{"formula": "Rb4CdCl6", "sg": "R-3c", "xc": "HSE06 hybrid DFT", "computed band gap [eV]": 5.45}
{"formula": "Sc2RuZn3(02-21) surface", "sg": "R-3m", "xc": "r2SCAN+rVV10", "work function [eV]": 3.83}
{"formula": "Cu2InBSe4", "sg": "I-4", "xc": "DD-RSH-CAM with spin-orbit coupling", "computed excess of the least direct gap over the band gap by DD-RSH-CAM [eV]": 0.00}
{"formula": "Ba2Mg5Pb3", "sg": "P-4m2", "xc": "r2SCAN meta-GGA", "net moment [μB/atom]": 0.00}
{"formula": "ScTiN2", "sg": "R-3m", "case": "single silver impurity atom", "xc": "r2SCAN meta-GGA", "heat of solution of Ag [eV]": 2.99, "heat of solution of Ag at saturation [eV]": 2.99, "change of volume by one atom of Ag [Å³]": 3.8}
{"formula": "Ni3In", "sg": "P63/mmc", "xc": "r2SCAN+rVV10", "bulk modulus [GPa]": 175}
{"formula": "HgGa4As4S", "sg": "R3m", "case": "(0001) surface", "xc": "r2SCAN+rVV10", "remark": "may be polar", "surface energy [J/m2]": 0.93}
{"formula": "Mg3CdS4", "sg": "P-43m", "xc": "r2SCAN+rVV10", "bulk modulus [GPa]": 61}
{"formula": "Ruddlesden–Popper Li2SrTa2O7", "sg": "I4/mmm", "lab value": "Li2SrTa2O7 (Cmcm): optical gap = 3.9 eV (roughly, at an unstated temperature, by diffuse reflectance, on a powder)", "xc": "HSE06 hybrid DFT", "computed least direct gap [eV]": 4.16}
{"formula": "delafossite SmCuO2", "xc": "an optimally tuned hybrid (PBE-based)", "remark": "4f levels left out", "computed excess of the least direct gap over the band gap, by the optimally tuned hybrid [eV]": 0.09, "tuned share of exact exchange at short range [%]": 27.9, "spread of the Wannier function that it's tuned on [Å²]": 1.27}
{"formula": "TlMgF3", "sg": "Pm-3m", "xc": "HSE06 hybrid DFT", "computed band gap [eV]": 5.21}
{"formula": "ScZr2Bi(0 0 1) surface", "sg": "I-4", "xc": "r2SCAN meta-GGA", "work function [eV]": 3.53}
{"formula": "ZnTe", "sg": "F-43m", "case": "no spin", "lab value": "ZnTe (F-43m): density = 5.72 g/cm³, cohesive energy = 109 kcal/mol", "xc": "r2SCAN+rVV10", "density [g/cm³]": 5.70, "cohesive energy [eV/atom]": 2.63}
{"formula": "WFeB(1 0 1) surface", "sg": "Pnma", "xc": "r2SCAN meta-GGA", "work function [eV]": 4.53}
{"formula": "Ra4GeSiS8", "sg": "Pmc21", "case": "Rb on Ra's site", "xc": "the study of a defect (r2SCAN+rVV10, along one configuration coordinate)", "width of the defect's emission band at half its height, at 300 K [eV]": 0.52, "defect's Huang-Rhys factor": 26.9}
{"formula": "Pa3Sb4", "sg": "I-43d", "xc": "r2SCAN+rVV10", "elongation of the equilibrium shape": 1, "flatness of the equilibrium shape": 1, "mean surface energy of the equilibrium shape [J/m²]": 1.17, "formation energy of a 5 nm particle [eV per atom]": -0.405, "sphericity of the equilibrium shape": 0.98, "share of the equilibrium shape on {100} [%]": 14.7}
{"formula": "CuNiCr2O8", "sg": "C2/m", "xc": "r2SCAN+U+rVV10", "volume [Å³/atom]": 11.4}
{"formula": "Fe6Si2B", "sg": "P-62m", "xc": "DFT (PBEsol)", "density [g/cm³]": 7.16, "energy above competing phases [meV/atom]": 39, "states at Fermi level [per eV per atom]": 0.61}
{"formula": "HfTiC2", "sg": "R-3m", "case": "interstitial F", "xc": "r2SCAN meta-GGA", "remark": "with one C atom pushed out of its site, with the framework broken", "binding energy of one added F atom [eV]": 1.47}
{"formula": "Al6Ge5", "sg": "R-3c", "xc": "r2SCAN meta-GGA", "energy of formation [eV/atom]": 0.05}
{"formula": "UMoSi", "sg": "Pnma", "case": "(101) surface", "xc": "r2SCAN meta-GGA", "work function [eV]": 3.00}
{"formula": "Ti3AlC2 (titanium aluminum carbide 312)", "sg": "P63/mmc", "lab value": "shear modulus = 124 GPa, Young's modulus = 297 GPa", "xc": "r2SCAN meta-GGA", "shear modulus [GPa]": 139, "Young's modulus [GPa]": 326}
{"formula": "Sc6Te3Se2", "sg": "C2/m", "xc": "r2SCAN meta-GGA", "energy of formation [eV/atom]": -1.29}
{"formula": "Tm3Pd8Sb4", "sg": "Fm-3m", "xc": "DFT (PBEsol)", "shear modulus [GPa]": 33, "Young's modulus [GPa]": 92}